Computed values

MoWGeSi3 (space group #63), (010) surface plane, film 11.9 angstroms in thickness by r2SCAN+D3(BJ)+SOC → work function 4.5 eV
PtKF6 (space group #166), (11-20) surface plane, film 7.6 angstroms in thickness by hybrid DFT (HSE06) → work function 9.4 eV
Ga2Sc3N5, film with its surfaces parallel to the (001) planes, ~8 Å thick ({110} of the parent cubic lattice), outermost N replaced by As by DFT (PBEsol) → work function 4.5 eV
NiNb4 (space group #69), (010) surface plane, film 6.4 angstroms in thickness by DFT (PBEsol) → work function 4.5 eV
Nb8Ni (space group I4/mmm), (110) surface, 13.5 Å film by hybrid DFT (HSE06) → work function 4.7 eV
Sn3Y4La2O2 (space group #139), (101) surface plane, film 13.7 angstroms in thickness by vdW-DF2 → work function 2.3 eV
NaGeSb (space group #186), (10-10) surface plane, film 10.4 angstroms in thickness by hybrid DFT (HSE06) → work function 3.7 eV
BiIn4 (space group #12), (010) surface plane, film 7.0 angstroms in thickness by DFT (r2SCAN) (remark: doubtful) → work function 4.1 eV
MoHfO4 (space group #65), (100) surface plane, film 13.4 angstroms in thickness by r2SCAN+rVV10 → work function 5.2 eV
FeSc2Mg (space group #123), (110) surface plane, film 8.8 angstroms in thickness by MS1 → work function 3.6 eV
HfMnSb2 (space group #164), (10-10) surface plane, film 3.4 angstroms in thickness by DFT (PBEsol) → work function 4.6 eV
ZrInSb2 (space group Amm2), (010) surface, 4.0 Å film by SCAN+rVV10 → work function 4.8 eV
C (space group P6/mmm), sheet, 2 layers by r2SCAN+rVV10 (remark: doubtful) → work function 4.3 eV; vs observed: C (P63/mmc): work function 4.8 eV (film, 7 layers, Kelvin probe force microscopy in ultra-high vacuum)
ThSb, film with its surfaces parallel to the (110) planes, ~11 Å thick by PBEsol+SOC → work function 3.6 eV
TaY4N5 (space group #79), (110) surface plane, film 21.1 angstroms in thickness by HSEsol → work function 2.6 eV
LaScNi2Sn2 (space group P-3m1), (10-10) surface, 15.3 Å film by MS0 → work function 4.5 eV
Ga3RuCa2 (space group #194), (10-10) surface plane, film 9.5 angstroms in thickness by DFT (r2SCAN) → work function 2.6 eV
HfNbCSn, film with its surfaces parallel to the (10-10) planes, about 8 Å thick, with lead in place of the outermost tin by DFT-LDA → work function 3.9 eV
Sn2CuAuPd, film with its surfaces parallel to the (11-20) planes, thickness: approx. 9 Å, indexing: ordered cell by DFT (PBEsol) → work function 4.5 eV
Au5Ag2Cu (space group I4/mmm), (100) surface, 10.0 Å film by hybrid DFT (HSE06) → work function 4.6 eV
MoWTa3 (space group #12), (010) surface plane, film 4.5 angstroms in thickness by DFT (r2SCAN) → work function 4.6 eV
SnPd (space group #194), (10-10) surface plane, film 3.5 angstroms in thickness by hybrid DFT (HSE06) → work function 4.5 eV
AlHf2Si2 (space group #71), (100) surface plane, film 9.6 angstroms in thickness by r2SCAN+rVV10+SOC → work function 4.5 eV
In3AgAu2Ca3 (space group #189), (10-10) surface plane, film 13.7 angstroms in thickness by r2SCAN+SOC → work function 3.2 eV
IrHf2 (space group #139), (100) surface plane, film 4.9 angstroms in thickness by SG4 → work function 4.0 eV
Sn2Cu (space group #225), (110) surface plane, film 11.3 angstroms in thickness by DFT-LDA → work function 4.6 eV
TaVWSi6 (space group Fmm2), (010) surface, 15.8 Å film by WC → work function 4.2 eV
GaZnPdCa (space group #160), (11-20) surface plane, film 4.3 angstroms in thickness by DFT (PBEsol) → work function 3.9 eV
V5Ti (space group #65), (100) surface plane, film 6.5 angstroms in thickness by DFT (PBEsol) → work function 4.9 eV
rock salt PuSb, (001) surface plane, film 12.3 angstroms in thickness by mTASK → work function 3.8 eV
AlNi5 (space group #59), (010) surface plane, film 11.1 angstroms in thickness by hybrid DFT (HSE06) (remark: doubtful) → work function 4.2 eV
Ni2ZrMg, film with its surfaces parallel to the (010) planes, approximately 10 Å thick, indexed in the ordered unit cell, with Zn on the outermost Mg sites by DFT (PBEsol) → work function 3.9 eV